formula & space group & method & result & measured \\
\hline
monoclinic PbInS$_{2}$Br & #11 & HSE06 hybrid DFT & calculated band gap 2.3 eV & - \\
orthorhombic Sc$_{6}$Mn$_{2}$In & #71 & r2SCAN meta-GGA & nearest neighbours (Mn–Mn) 2.42 Å; nearest neighbours (Sc–Mn) 2.67 Å; nearest neighbours (Sc–In) 3.00 Å & - \\
orthorhombic Rb$_{2}$InAlSe$_{4}$ & #70 & r²SCAN+rVV10 & electrons per atom (filled shells, Se 4p) 4.8; band centre from the valence band top (filled shells, Se 4p) -1.64 eV & - \\
trigonal BaMgPd$_{2}$Ga$_{2}$ & #164 & r2SCAN meta-GGA & colour CIELAB (L*) 84; colour CIELAB (a*) -6; colour CIELAB (b*) 16; colour CIELAB (C*) 17 & - \\
tetragonal LaIrInGa$_{4}$ & #123 & r2SCAN meta-GGA & states at the Fermi level per eV per atom of its element (La 5d) 0.31; states at the Fermi level per eV per atom of its element (La 4f) 0.12; states at the Fermi level per eV per atom of its element (Ir 5d) 0.31; states at the Fermi level per eV per atom of its element (In 5s) 0.023; states at the Fermi level per eV per atom of its element (In 5p) 0.17; states at the Fermi level per eV per atom of its element (Ga 4s) 0.054 & - \\
monoclinic CaMg$_{2}$Ga$_{2}$ & #12 & r2SCAN meta-GGA & states at the Fermi level 0.39 per eV per atom & - \\
Na2CaF4 & I41/amd & r2SCAN meta-GGA & electron density of states mass 0.57 m_e; effective density of conduction states at 300 K 1.1e+19 per cm³; distance to the next conduction band 2.30 eV; hole mass 4.6 m_e; hole density of states mass 10 m_e; effective density of valence states at 300 K 8.2e+20 per cm³ & - \\
orthorhombic La$_{5}$Sn$_{4}$ & #62 & r2SCAN meta-GGA & volume 34 Å³/atom & volume 32.83 Å³/atom (diffraction) \\
TlNpSbO6 & Imma & r²SCAN+U & electrons per atom (filled shells, Np 5f) 3.5; band centre from the valence band top (filled shells, Np 5f) -1.50 eV; electrons per atom (filled shells, Sb 5s) 0.7; band centre from the valence band top (filled shells, Sb 5s) -7.99 eV; electrons per atom (filled shells, Sb 5p) 1.0; band centre from the valence band top (filled shells, Sb 5p) -4.60 eV & - \\
orthorhombic Y$_{3}$Ga$_{2}$Al$_{7}$ & #65 & r2SCAN meta-GGA & colour CIELAB (L*) 80; colour CIELAB (a*) 1; colour CIELAB (b*) -2; colour CIELAB (C*) 2 & - \\
trigonal Tl$_{3}$CdMn$_{2}$Cl$_{9}$ & #164 & r²SCAN+U+rVV10 & electron mass (in the ab plane) 0.38 m_e; electron mass (along c) 0.44 m_e & - \\
monoclinic Ba$_{3}$CaP$_{2}$Cl$_{2}$ & #8 & r²SCAN+rVV10 shifted to the HSE06 gap & calculated onset above band gap 0.07 eV; onset of direct absorption at 10 per μm 2.43 eV; direct absorption at 589 nm 3.6 per μm; efficiency of an ideal solar cell 0.5 μm thick by direct absorption 22.3 % & - \\
Sc3PdGe3 & C2/m & r2SCAN meta-GGA & mean interband ε2 from 800 to 2500 nm 30 & - \\
triclinic C$_{10}$H$_{12}$O$_{4}$ & #2 & r²SCAN+rVV10 & mean Bader charge (C) 0.38 e; mean Bader charge (H) 0.08 e; mean Bader charge (O) -1.19 e & - \\
CaMgAgIn & F-43m & r2SCAN meta-GGA & shear modulus 16.5 GPa; Young's modulus 44.3 GPa; Poisson ratio 0.35; density 5.16 g/cm³; hydrostatic bulk modulus 47.8 GPa; universal anisotropy index 1.5 & - \\
orthorhombic AuZn$_{4}$Ga & #74 & r2SCAN meta-GGA & mean Bader basin volume (Au) 21.2 Å³; mean Bader basin volume (Zn) 13.7 Å³; mean Bader basin volume (Ga) 16.9 Å³ & - \\
K3La3CeSe8 & R-3m & r²SCAN+rVV10 & hole mass (in the ab plane) 2.1 m_e; hole mass (along c) 6.8 m_e & - \\
K2C3O3N3H & Cmcm & r2SCAN meta-GGA & gap slope with pressure -36.5 meV/GPa; calculated gap slope with log volume 1.08 eV; calculated least direct gap slope with log volume 1.11 eV; hydrostatic bulk modulus 29.6 GPa & - \\
monoclinic Ca$_{8}$Mg$_{2}$Ni & #12 & r2SCAN meta-GGA & plasma frequency 2.96 eV; rms Fermi velocity 3.47 ×10⁵ m/s; resistivity times mean free path 21.3 ×10⁻¹⁶ Ω m²; lowest plasma frequency 2.87 eV; highest plasma frequency 3.04 eV; resistivity times mean free path along best axis 19.5 ×10⁻¹⁶ Ω m² & - \\
rhombohedral LaPt$_{2}$Zn & #166 & r2SCAN meta-GGA & nearest neighbours (Pt–Zn) 2.60 Å; nearest neighbours (La–Pt) 3.13 Å & - \\
tetragonal Sr$_{2}$CoN$_{2}$ & #139 & r2SCAN meta-GGA & field gradient Vzz (Sr) 6.79 ×10²¹ V/m²; field gradient's asymmetry (Sr) 0.06; quadrupole coupling size (Sr) 50.1 MHz; highest NQR line (Sr) 8.34 MHz; field gradient Vzz (Co) -25.9 ×10²¹ V/m²; field gradient's asymmetry (Co) 0.04 & - \\
orthorhombic KPbPu$_{2}$Cl$_{8}$ & #47 & r²SCAN+rVV10 & site moments (Pu) 5.17 μB & - \\
monoclinic NiPd$_{4}$Pt & #12 & r2SCAN meta-GGA & states at the Fermi level 1.01 per eV per atom & - \\
Zr3Ag2In4 & C2/m & r2SCAN meta-GGA & wavelength (dip in reflectance) 520 nm; reflectance (dip in reflectance) 43 % & - \\
trigonal Cs$_{3}$KCr$_{2}$O$_{8}$ & #164 & r²SCAN shifted to the HSE06 gap & refractive index at long wavelengths 1.82; electronic permittivity 3.30; refractive index at 589 nm 1.87; birefringence at long wavelengths 0.027; birefringence at 589 nm 0.029; Abbe number 23 & - \\
Ca3Cu2In4 & C2/m & r2SCAN meta-GGA & nearest neighbours (Cu–In) 2.68 Å; nearest neighbours (Ca–In) 3.14 Å; nearest neighbours (Ca–Cu) 3.16 Å & - \\
Cs2URu3O12 & R-3m & r2SCAN meta-GGA & states at the Fermi level 0.22 per eV per atom & - \\
monoclinic LiFeP$_{2}$O$_{7}$ (lithium iron(III) pyrophosphate) & #5 & r²SCAN+U & net moment 0.0 μB/atom & - \\
tetragonal Sr$_{2}$Pt$_{4}$GaSn$_{3}$ & #115 & r2SCAN meta-GGA & nearest neighbours (Pt–Ga) 2.64 Å; nearest neighbours (Pt–Sn) 2.64 Å; nearest neighbours (Sr–Sn) 3.49 Å & - \\
orthorhombic Bi$_{3}$As & #25 & r²SCAN+rVV10 & volume 32 Å³/atom & - \\
tetragonal CaScPt$_{2}$Ga & #119 & r2SCAN meta-GGA & elastic constant (C11) 119 GPa; elastic constant (C12) 89.1 GPa; elastic constant (C13) 87.5 GPa; elastic constant (C33) 186 GPa; elastic constant (C44) 20.0 GPa; elastic constant (C66) 51.4 GPa & - \\
orthorhombic Cu$_{17}$Mg$_{7}$O$_{24}$ & #25 & r2SCAN meta-GGA & net moment 0.0 μB/atom & - \\